Simulation summary

1. K12SiTe3F10 (Cmmm): hybrid DFT (HSE06) magnetic moment 0.00 μ_B/atom
2. GaN (R-3, #148): hybrid DFT (HSE06) volume 13.0 A^3/atom; vs observed: GaN (P63mc): volume = 11.52 Å³/atom (diffraction)
3. Pb3Zr2TiO9 (P3m1): DFT (r2SCAN) E_f -2.65 eV atom⁻¹
4. orthorhombic perovskite LaYO3: DD-r²SCANH with spin-orbit coupling computed Eg 7.32 eV
5. Hf7AsO16 (P1): DFT (r2SCAN) volume 11.2 A^3/atom
6. SrAl2C2(001) (Pnma, #62): DFT (r2SCAN) γ_surf 1.07 J/m^2
7. Ba4AgTa3O12 (Im-3m, #229): hybrid DFT (HSE06) computed Eg 2.32 eV
8. Ti2Ga2O(01-18) (R-3m, #166): DFT (r2SCAN) γ_surf 0.98 J/m^2